Computed values

* Ti6Sn2N (space group P-3m1, no. 164): r2SCAN computed band gap E_g 0.00 eV
* MgZn3Te4 (space group I-42m, no. 121), start: r²SCAN: GW (G₀W₀@r2SCAN) computed band gap E_g 2.84 eV; vs measured: MgZn3Te4 (alloy, F-43m): band gap = 2.4 eV (UV-vis-NIR transmittance)